Within GGA-PBEsol, Sr2ScBiO6 in #148 is found to have a heat of formation of -2.52 eV atom⁻¹. When KMnCl3 (α, Pnma) is measured, the ordered moment is 4.6 μB (for Mn). potassium manganese trichloride (KMnCl3) in #2 was studied in HISS, where its calculated widest band gap in the vicinity of the Fermi level equals 6.178 eV, its calculated energy gap between occupied and unoccupied states equals 6.178 eV and its maximum local spin moment equals 4.484 Bohr magnetons. Within PET-OMat-S (machine-learned potential), a Zn-on-In substitution (ZnIn) in Hf10In3Sb3 in #189 (on 1 of 6 sublattice sites) is found to have a substitution energy of -0.08 eV. As measured, Ni0.5Pt0.5 (alloy, Fm-3m) has an ordered moment of 0.28 μB (for Ni, magnetic diffuse neutron scattering). NiPt in #10 was studied in GGA-PBEsol, where its electronic DOS in a window of about ±0.4 eV centered on the Fermi energy equals 1.483 states/eV per atom, its electron spin polarization in an energy window around EF equals -39.81 % and its maximum local spin moment equals 0.745 Bohr magnetons. LaSc3As4Te4 in Pm was studied in GGA-PBEsol, where its ΔE_mix vs. Pnma ScAsTe and Pnma LaAsTe equals 25.11 meV atom⁻¹. Within r²SCAN, a P-on-N substitution (PN) (site 1 of 4) in Hf3N2O3 in #8 (on 1 of 8 sublattice sites) is found to have an a-axis length of 10.35 Å, a unit-cell parameter b of 4.153 Å, a cell parameter along the c axis of 10.46 Å, a ⟨d⟩ from the doped site to its 4 NNs of 2.486 Å and a relative change in mean atomic volume of 2.185 %. The (010) facet of Zn5SeTe4 in #8 (4.2 Å thin film) was studied in BEEF-vdW, where its calculated Eg equals 2.31 eV. Nb substituting for U in Ba2UCoO6 in Fm-3m (1 in 4) was studied in HSEsol (remark: doubtful), where its electronic DOS in a window of about ±0.4 eV centered on the Fermi energy equals 0.249 states/eV per atom and its electron spin polarization in an energy window around EF equals -100 %. Sr4HfTi3O11 in #6 was studied in GGA-PBEsol, where its heat of formation equals -3.16 eV atom⁻¹. Within GGA-PBEsol, LaYSc2Pt4 in #123 is found to have an average volume per atom of 19.6 Å³/atom. Within GGA-PBEsol, Al substituting for In (site 1 of 3) in Ag2In in P-6m2 (1 in 16) is found to have a substitution energy of -0.10 eV. Hf substituting for Mo (15-fold site) in Mo5Si3 in C2/c (1 in 20) was studied in r²SCAN+D3(BJ), where its substitution energy equals -0.69 eV. HfTi2Te4Se2 in #15 was studied in HSE06+D3(BJ), where its electronic DOS in a window of about ±0.4 eV centered on the Fermi energy equals 0.228 states/eV per atom. Ba2Zn2Al in #12 was studied in r²SCAN+SOC, where its electronic DOS in a window of about ±0.2 eV centered on the Fermi energy equals 0.763 states/eV per atom. A slab model of the (0001) surface of hafnium disilicide (HfSi2) (thickness ≈ 11 Å, Nb substituted for the outermost Hf) was studied in HSEsol, where its electronic DOS in a window of about ±0.2 eV centered on the Fermi energy equals 0.452 states/eV per atom. Within r²SCAN, the (100) facet of LaSnO in #129 (10.1 Å thin film) (remark: doubtful) is found to have an E_vac − EF of 2.79 eV. Within r²SCAN+D3(BJ), Nb2SSeTe2 in P3m1 (remark: doubtful: the cell's symmetry or starting geometry may have kept it from a lower structure) is found to have an electronic DOS in a window of about ±0.4 eV centered on the Fermi energy of 0.679 states/eV per atom. Within GGA-PBEsol, HfAu2Al in #194 is found to have an average volume per atom of 17.9 Å³/atom. Within GGA-PBEsol, the (010) facet of La2AgSi2 in #12 (8.9 Å thin film) is found to have an E_vac − EF of 3.20 eV. Within MACE-MPA-0+D3(BJ) (machine-learned potential), Cd3Hg2S2Se3 in #160 is found to have a c44 of 9.40 GPa and an isotropic Poisson ratio (VRH) of 0.396. Experiment gives MgO (Fm-3m) a mean surface energy of 1.2 J/m² (298 K). Within r²SCAN, the (11-20) facet of magnesia (MgO) in #186 (6.5 Å thin film) is found to have a surface energy per unit area of 1.51 J/m^2. The (11-20) facet of CoPt3Ni3 in #160 (6.6 Å thin film) was studied in GGA-PBEsol, where its net spin moment equals 0.74 μ_B/atom. Experimentally, Al2O3 (phase not stated) has an electron affinity of 1.92 eV. The (100) facet of θ-aluminium oxide in #12 (5.7 Å thin film) was studied in HSE06@PBE, where its CBM depth below vacuum equals 2.16 eV. Within r²SCAN, the (101) facet of Zr2TiO6 in #136 (8.5 Å thin film) is found to have a calculated direct gap Eg,dir of 4.270 eV. A slab model of the (001) surface of RbNaCdO2 (ca. 7 Å thick, in the ordered crystal's own setting, outermost Rb sites occupied by Cs) was studied in r²SCAN, where its valence band maximum below the vacuum level equals 3.51 eV. Within WC, the (001) facet of KTlCl4 in #88 (11.3 Å thin film) is found to have a valence band maximum below the vacuum level of 7.53 eV. Within GGA-PBEsol, Ti2Ag5 in #139 is found to have a softest optical mode frequency at q = 0 (negative if unstable) of 59.40 cm^-1. Within r²SCAN, CuPt-type PdAg is found to have an electronic DOS in a window of about ±0.4 eV centered on the Fermi energy of 0.431 states/eV per atom. Within HSE, MgBeZn2Te4 in #6 is found to have an average volume per atom of 28.3 Å³/atom. Within HSE, the (110) facet of Zr2Al3 in #83 (9.4 Å thin film) is found to have an electronic DOS in a window of about ±0.2 eV centered on the Fermi energy of 0.505 states/eV per atom. The (110) facet of SrH4N2 in #141 (9.6 Å thin film) was studied in GGA-PBEsol, where its calculated direct gap Eg,dir equals 2.398 eV. The (110) facet of Ag8P in #139 (12.1 Å thin film) was studied in r²SCAN, where its calculated Eg equals 0.00 eV.